Simulation summary

tetragonal Zr2LaKO6 [P4/mmm]
functional: DFT (PBE)
V/N: 14 Å3/atom

rhombohedral MgSrCl4 [R-3m]
functional: MS2
remark: doubtful: it includes the strain energy of another functional's geometry
E_f: -2.2 eV per atom

GeSSe, isolated sheet, ε_biax = +1.6% in plane
functional: DFT (PBE)
strain energy: 5.710 meV per atom
average in-plane stress σ2D (+ tensile, − compressive): 1.510 N/m

monoclinic GaB4P5 [Cm]
functional: DFT (PBE)
effective mass of electrons: 0.30 mₑ

tetragonal FeHf4Sb2 [I4/mcm]
functional: DFT (PBE)
a: 10.81 Å
c-axis length: 5.243 Å

trigonal ordered MoS0.5Se1.5 [P3m1]
functional: DFT-LDA
computed minimum direct energy gap: 1.257 eV

trigonal Al2GaN3 [P3m1], ordered P3m1 structure with 33% unlike-atom pairs
functional: PBEsol+D3(BJ)
remark: doubtful: it includes the strain energy of another functional's geometry
total energy with respect to the P63mc-ordered phase: -0.061 meV per atom

trigonal SnZrHfO6 [P3m1], pressurized to 15 GPa
functional: DFT (PBE)
(V − V0)/V0: -5.810 %

monoclinic Li5In3O4 [C2/m]
functional: DFT (PBE)
density of electronic states g(E) within roughly 0.4 eV on either side of the Fermi level: 0.180 states/eV per atom

hexagonal-diamond germanium [P63/mmc]
functional: DFT (PBEsol)
a: 3.997 Å
c-axis length: 6.587 Å
calculated density: 5.295 g/cc
avg. NN distance rNN: 2.451 Å
lab value: Ge (P63/mmc): a = 3.986, c = 6.577 Å (nanostructure, synchrotron X-ray diffraction); Ge (cubic, Fd-3m): density = 5.323 g/cm³ (298 K)

Bi2InGaO6 [P-3m1]
functional: SevenNet-l3i5 (machine-learned potential)
elastic constant C11: 51.88 GPa
elastic constant C12: 197.2 GPa
elastic constant C13: 78.77 GPa
elastic constant C33: 184.1 GPa
elastic constant C44: -23.07 GPa

Ta2WMo2 [Fmmm], +1.6% uniaxial strain along [001]
functional: DFT (PBEsol)
V/N: 16 Å3/atom